CdC5N4H5Cl3 (space group #14) was studied in a hybrid's calculation of manganese's light (HSE06 ΔSCF on r2SCAN+U's structure, scaled to measurement), where its Mn²⁺ photoluminescence (PL) energy equals 1.873 eV.
Within DFT-r2SCAN, a He_i center in IrFe15 (space group #221) is found to have a binding energy E_b of one inserted He atom of -4.10 eV, a partial atomic volume of a single added He atom of 8.1 Å^3 and a He-induced change in net cell magnetic moment (one atom added) of 0.40 μB.
Within the study of adsorption in HSE06 (starting from r2SCAN+rVV10's structures), In2AgAsS2 (001) (space group #119) is found to have a CO adsorption energy (HSE06) of -0.08 eV.
Within DFT-HSE06, Lu6Ge4O17 (space group #13) is found to have a theoretical smallest valence-to-conduction band separation at the same k-point of 5.38 eV.
Within DFT-r2SCAN, MgPdSi (space group P63/mmc) is found to have a calculated density of 5.54 g/cm^3, a ΔE vs. competing phases of 119 meV atom⁻¹, an atomization energy per atom of 3.94 eV atom⁻¹ and an electronic DOS g(E_F) of 0.30 per eV per atom.
Within r2SCAN+rVV10, Hf6ON (space group #148) is found to have a calculated density of 13.38 g/cm^3, a ΔE vs. competing phases of 0 meV atom⁻¹, an atomization energy per atom of 7.27 eV atom⁻¹ and an electronic DOS g(E_F) of 0.36 per eV per atom.
Within DFT-r2SCAN, FeSb2 (space group Pnnm) is found to have a ΔE_f of 0.07 eV atom⁻¹. As measured, it has a formation enthalpy of -15.1 kJ/mol, or -0.0522 eV/atom (298 K).
Nb2HfUC4 (111) (space group #10) was studied in DFT-r2SCAN, where its work function φ equals 3.00 eV.